Q: What does G0W0 from r²SCAN give for NaInTe2 in I4/mcm, #140?
A: The minimum over k of Ec(k) − Ev(k) in r2SCAN-based G0W0 is 1.88 eV and the Eg,dir − Eg (G0W0 on r2SCAN) is 0.20 eV.

Task: estimate the G0W0 from r²SCAN result for ordered Ga0.25Al0.75N in R3m, #160 (start: r²SCAN).
Answer: minimum over k of Ec(k) − Ev(k) in r2SCAN-based G0W0 4.99 eV and Eg,dir − Eg (G0W0 on r2SCAN) 0.20 eV
Measurements on Ga0.25Al0.75N (alloy, wurtzite, P63mc) find a band gap of 5.25 eV (film, 300 K, deep-UV photoluminescence).